At the PET-OMat-S (machine-learned potential) level, hexagonal Ti₄CoAlN₂ (P-6m2) shows an incompressibility of 164 GPa.

According to DFT (PBE), an atomically thin sheet of W₂MoS₄Se₂ (remark: doubtful) has an ionization potential (IP) of 5.8 eV.

According to SCAN, a (11-20) slab of trigonal SrAlSnH (P3m1) (8.9 Å thick film) has an ionization potential (IP) of 4.0 eV.

At the LAK level, the neutral V(Rh) defect in cubic Rh (Fm-3m) (27-atom simulation cell, with respect to the elemental phases) (remark: doubtful: it includes the strain energy of another functional's geometry) shows an E_f of 1.3 eV. When Rh (Fm-3m) is measured, the vacancy formation energy is 1.9 eV (from non-linear high-temperature specific heat, modulation calorimetry).

At the DFT-LDA level, a (11-20) slab of trigonal In₃AsSb₂ (P3m1) (4.5 Å thick film) shows an ionization potential (IP) of 5.0 eV.

According to DFT (r2SCAN), a (001) slab of delta-HfN (6.7 Å thick film) (remark: doubtful: it includes the strain energy of another functional's geometry) has a surface energy γ of 1.6 J/m².

According to DFT-LDA, a (100) slab of orthorhombic MoFeP (Pnma) (11.7 Å thick film) (remark: doubtful) has an electronic density of states near the Fermi level (within about 0.2 eV) of 0.961 states/eV per atom.

According to WC, the (11-20) surface of ferroelectric LiNbO3 (R3c) (10.4 Å film) has an ionization potential (IP) of 6.7 eV.

According to DFT (PBE), a (10-10) slab of hexagonal SiC (P6₃/mmc) (7.4 Å thick film) has an electronic density of states near the Fermi level (within about 0.2 eV) of 0.411 states/eV per atom.

According to DFT-LDA, a (001) slab of cubic ReSTe (F-43m) (5.1 Å thick film) has a work function Φ of 5.0 eV.

According to r2SCAN+D4, an atomically thin sheet of monoclinic ordered Bi₂S₁.₅Te₁.₅ (C2/m) (2L) has a computed minimum direct energy gap of 0.835 eV. When bulk Bi2S1.5Te1.5 (alloy, R-3m) is measured, the band gap is 0.2 eV (ARPES at 10-80 K).

According to DFT-LDA, TiOBr (Pmmn) (remark: doubtful: it includes the strain energy of another functional's geometry) has an E_f of -2.5 eV per atom.

According to DFT (PBEsol), B2 CoFe (Pm-3m) has a volume per atom of 11 A^3/atom. Measurements on it find a volume of 11.66 Å³/atom (diffraction).

At the SevenNet-0 (machine-learned potential) level, the (11-20) surface of Si3GeSn2 (P3m1) (4.1 Å film, hydrogen-capped) shows a surface formation energy with respect to the bulk and H₂ molecules of 0.116 J/m².

At the DFT (PBE) level, a (11-20) slab of rhombohedral KGdOSe (R3m) (3.8 Å thick film) shows a maximum spin magnetic moment on a single atom of 6.776 μB.

According to DFT (PBE), tetragonal ordered Hf₀.₅Ti₀.₅O₂ (I4₁/a) has a highest Γ-point phonon frequency of the simulation cell of 755.4 cm⁻¹.

At the DFT (PBE) level, a (11-20) slab of rhombohedral WMo₆ (R-3) (17.6 Å thick film) shows a computed E_gap of 0.0 eV.

At the DFT (PBE) level, SiGe3C4 (P-43m) shows a VRH shear modulus G of 156.0 GPa, a polycrystalline Young's modulus (Hill) of 364.0 GPa, an excess enthalpy over a mechanical mixture of F-43m SiC and F-43m GeC of 6.058 meV per atom, a ν (Hill average) of 0.167, a Vickers hardness HV from an empirical formula of 23.55 GPa and an aggregate compressional wave velocity VP of 8.668 km s⁻¹.

According to DFT (r2SCAN), the neutral V(S) defect (site 2 of 2) in monoclinic Zn₃S₂Se (P2₁) (periodic cell with 24 atoms) has a mean outward NN displacement Δr around the defect of -0.085 Å and a largest atomic shift in the host crystal of 0.664 Å.

At the DFT-LDA level, the (100) surface of CoNiGeSi (P21) (9.2 Å film) (remark: doubtful: it includes the strain energy of another functional's geometry) shows a surface energy γ of 1.7 J/m².

According to DFT-LDA, a sheet of YScCl2 (P2/m) (1 layer) (remark: doubtful: it includes the strain energy of another functional's geometry) has an E_f of -1.7 eV per atom.

At the PBE+D3(BJ) level, an atomically thin sheet of monoclinic ZrSnS₂Se₂ (P2/m) (1 ML) shows an average nearest-neighbor distance ⟨dNN⟩ of 2.617 Å, a separation of the outermost nuclei along the surface normal of 3.252 Å, an a of 3.708 Å and a b-axis lattice constant of 6.543 Å.

According to DFT (PBE), the Bi(Se) defect in pyrite-type OsSe₂ (substitution level 1/16) has an energy of substitution of 2.3 eV.

At the DFT (PBE) level, a (11-20) slab of rhombohedral ordered AlP₀.₇₅As₀.₂₅ (R3m) (9.8 Å thick film) shows a surface energy γ of 0.8 J/m².

At the vdW-DF level, a (11-20) slab of rhombohedral ScInO₃ (R3c) (10.8 Å thick film) shows a conduction band minimum below the vacuum level of 4.5 eV.

According to DFT (PBEsol), a (100) slab of monoclinic ordered Sc₀.₆Al₀.₄N (C2/m) (13.2 Å thick film) has a computed E_gap of 0.9 eV.

At the DFT (PBEsol) level, the (111) surface of K2S (Fm-3m) (12.7 Å film) shows a surface energy γ of 0.2 J/m².

According to CHGNet 0.3.0 (machine-learned potential), a (100) slab of tetragonal In₂GaNSb₂ (I-4m2) (6.1 Å thick film) (remark: doubtful: the cell's symmetry or starting geometry may have kept it from a lower structure) has a surface energy γ of 0.2 J/m².

At the PBE+D3(BJ) level, Nb2WMoS8 (Cm) shows a mean interlayer spacing ⟨d⟩ of 5.861 Å.

According to DFT (PBEsol), a neutral La vacancy (20-fold site) in LaIr3 (C2/m) (36-atom cell, Ir-rich) has an E_f of 2.9 eV.

According to DFT (PBE), cubic ordered In₀.₂₅Ga₀.₇₅Sb (P-43m) has an excess enthalpy over a mechanical mixture of F-43m InSb and F-43m GaSb of 12.98 meV per atom.

At the PET-OMat-S (machine-learned potential) level, triclinic ordered Mg₀.₄Cd₀.₄Zn₀.₂S₀.₆Se₀.₄ (P1) shows a volume per atom of 25 A^3/atom.